## VSe (space group Cmcm), (001) plane strained biaxially by +1%
GGA-PBEsol results
volume: 16.8 Å³/atom
experiment: unstrained VSe (P63/mmc): volume = 16.59 Å³/atom (diffraction)

## Pb3CdSe4 (space group C2/m), +3% biaxial strain parallel to (100), zero out-of-plane strain
r²SCAN results
hole mass (harmonic mean over directions): 0.270 m_e
energy relative to the unstrained cell: 16.15 meV/atom
mean in-plane stress, positive in tension: 2.939 GPa

## Li2Sr2CTe (space group Pmn21), uniaxially strained by +1.6% along [100]
GGA-PBEsol results
hole mass (harmonic mean over directions): 0.397 m_e
energy relative to the unstrained cell: 1.004 meV/atom
uniaxial stress, positive in tension: 0.991 GPa

## MnFe (space group Pm-3m)
LDA results
magnetic moment: 1.45 μB/atom

## HfCl3 (space group P63/mcm)
PBE+D3(BJ) results
formation energy: -1.81 eV/atom
experiment: HfCl3 (phase not stated): formation enthalpy = -2.11 eV/atom (298 K)

## Ge2Sn2S3Se (space group Cm)
GGA-PBEsol results
volume: 22.1 Å³/atom

## Mg3P2 (space group P-3m1)
PBE+D3 results
remark: doubtful: it includes the strain energy of another functional's geometry
formation energy: -0.71 eV/atom
experiment: Mg3P2 (Ia-3): formation enthalpy = -464 kJ/mol (298 K)

## Bi2Sb2Te3Se3, sheet, in-plane strain: -1.6%, biaxial
GGA-PBEsol results
electron affinity: 4.78 eV